TiPtCo2 intermetallic (space group P2_1/m)
functional: EAM (force field)
average volume per atom: 13.4 Å³ per atom

CuGaGe (copper gallium germanide) (space group F-43m)
functional: PBEsol
average volume per atom: 16.2 Å³ per atom

SrIrZn2 (space group R-3m)
functional: PET-OMAD-S (machine-learned potential)
average volume per atom: 20.9 Å³ per atom

ordered MoS1.5Te0.5 (space group C2/m)
functional: r2SCAN+D3(BJ)-ATM
average volume per atom: 20.2 Å³ per atom

In5GeSe2S2 (space group C2/m)
functional: PET-OMat-S (machine-learned potential)
average volume per atom: 24.3 Å³ per atom

AgGaP2Se6 (space group P-31c)
functional: HSE06+D3
average volume per atom: 24.0 Å³ per atom
expt.: volume 23.44 Å³/atom (diffraction)

K4NiPdTe4 (potassium nickel palladium telluride) (space group C2/m)
functional: LDA
average volume per atom: 29.0 Å³ per atom

Tl2Cu2SnSe4 (space group Fmm2)
functional: r2SCAN
average volume per atom: 25.0 Å³ per atom

Mn2FeAl intermetallic (space group Fm-3m)
functional: r2SCAN
remark: not the ground state
average volume per atom: 12.8 Å³ per atom

ordered HgS0.75Te0.25 (space group Pmn2_1)
functional: PBEsol
average volume per atom: 27.6 Å³ per atom

Hf6Co4Cu5Au intermetallic (space group Amm2)
functional: r2SCAN
average volume per atom: 15.5 Å³ per atom

CsScMnBr6 (cesium scandium manganese bromide) (space group P312)
functional: r2SCAN
average volume per atom: 37.9 Å³ per atom

Bi2Te2S (space group C2/m)
functional: SevenNet-l3i5+D3(BJ) (machine-learned potential)
average volume per atom: 30.4 Å³ per atom
expt.: Bi2Te2S (R-3m): volume 32.29 Å³/atom (diffraction)

Cs2CoSe2F (space group P-3m1)
functional: PBEsol
average volume per atom: 23.4 Å³ per atom

ThRuSi3 (thorium ruthenium silicide) (space group I4mm)
functional: r2SCAN
average volume per atom: 17.7 Å³ per atom

MgYPd5As2 (magnesium yttrium palladium arsenide) (space group P4/mmm)
functional: r2SCAN
average volume per atom: 17.0 Å³ per atom